Calculated properties

GGA-PBE predicts that HfTiSi2O8 in I-4m2 has a bulk modulus B of 210 GPa. GGA-PBEsol gives α-Si$_3$N$_4$ (-1.5% uniaxial strain along [11-20], other dimensions held) an average electron effective mass of 0.68 m_e. Experimentally, Si3N4 (amorphous) has an electron mass of 0.5 m_e (film, approximate value). GGA-PBEsol gives YInN$_2$ in R$\bar{3}$m a C$_{13}$ of 94.23 GPa, a C$_{33}$ of 300.6 GPa, a C$_{44}$ of 69.63 GPa, an isotropic Poisson ratio (VRH) of 0.286, a polycrystalline longitudinal sound velocity of 6.318 km s⁻¹ and a S-wave velocity of the polycrystalline material of 3.460 km s⁻¹. DFT-LDA predicts that ZnSb$_2$P$_2$I$_2$ in R3m has a formation enthalpy of -0.08 eV per atom. HSE06@PBE gives ordered Ge$_{1.5}$Si$_{1.5}$N$_4$ in Pm (+1.2% biaxial strain in the (100) plane) a calculated E$_g$ of 4.25 eV. rev-vdW-DF2 predicts that Pb5C4Ge in R3m has a D$_{calc}$ of 8.978 g/cm^3, an average nearest-neighbour interatomic distance of 2.356 Å, a length of lattice vector a of 3.860 Å, a unit cell dimension c of 49.73 Å and a mean distance between the Pb site and its first-shell neighbors of 2.340 Å. SCAN predicts that AlGaO$_3$ in Cm has an average electron effective mass of 0.42 m_e. r2SCAN meta-GGA gives Zr$_3$Ge$_3$N$_8$ in C2 (+1% biaxial strain in the (100) plane, other dimensions held) a calculated E$_g$ of 2.02 eV. HSE06 hybrid DFT gives YSc$_2$InN$_4$ in P4mm (at 5 GPa) a calculated E$_g$ of 1.42 eV. DFT-LDA predicts that InBAl2As4 in Pm (remark: doubtful) has a hole conductivity effective mass (directional harmonic mean) of 0.160 m_e. r2SCAN meta-GGA gives Sc$_2$GaAlO$_6$ in P$\bar{6}$m2 (remark: doubtful: it includes the strain energy of another functional's geometry) a formation enthalpy of -3.30 eV per atom. DFT-LDA predicts that galena (PbS) in Fm-3m has a calculated E$_g$ of 0.16 eV. Experimentally, it has a band gap of 0.41 eV (direct). optB86b-vdW gives La$_2$Au$_4$AgIn in R$\bar{3}$m a calculated E$_g$ of 0.00 eV. GGA-PBE predicts that CuPt-ordered InGaSb2 in R3m (-2.25% biaxial strain in the (0001) plane, other dimensions held) has an average nearest-neighbour interatomic distance of 2.705 Å, a shortest Sb–X distance (X in the first shell) of 2.667 Å and a largest Sb–ligand distance in the first coordination shell of 2.839 Å. PBEsol+D3(BJ) gives a sheet of ordered GaSe$_{0.5}$S$_{0.5}$ an average electron effective mass of 0.19 m_e. HSE06 hybrid DFT gives PbZnSe2 in P-6m2 (remark: doubtful: the step to a band edge, which was taken from another method's bands, may not hold here) a calculated E$_g$ of 0.59 eV. MACE-MPA-0 (machine-learned potential) predicts that Na$_2$SnCSiO$_7$ in P2$_1$/m has a formation enthalpy of -2.13 eV per atom. GGA-PBEsol gives ordered Sc$_{0.5}$In$_{0.5}$N in P4/mmm (+3.38% shear strain between [100] and [001]) (remark: without LO-TO splitting) a highest Γ-point phonon frequency of 508 cm⁻¹. GGA-PBEsol gives Hf$_3$Nb$_3$Al$_2$C$_4$ in P3m1 (at 4 GPa) a DOS within ~0.4 eV of E$_F$ of 0.317 states/eV per atom. GGA-PBE gives hexagonal-diamond Ge in P63/mmc (+3.6% biaxial strain in the (10-10) plane) an atomic volume of 25.5 Å^3/atom. Experimentally, unstrained Ge (Fd-3m) has a volume of 22.64 Å³/atom (298 K, diffraction). GGA-PBEsol predicts that MnCdSb2S2 in Pm has a net magnetization of 0.45 μB/atom. GGA-PBEsol gives MgGeCS in Pmm2 (remark: doubtful) a hole conductivity effective mass (directional harmonic mean) of 0.771 m_e. rSCAN predicts that CoPdGe$_2$ in Pmn2$_1$ (+1.5% uniaxial strain along [100]) has a DOS within ~0.2 eV of E$_F$ of 0.309 states/eV per atom, a strain-induced change in total energy of 0.567 meV/atom and a tension-positive uniaxial stress of 1.080 GPa. GGA-PBEsol gives rock-salt TlCl (remark: without LO-TO splitting) a highest Γ-point phonon frequency of 82 cm⁻¹. Experimentally, TlCl (Pm-3m) has a zone-centre TO phonon of 63.71 cm⁻¹.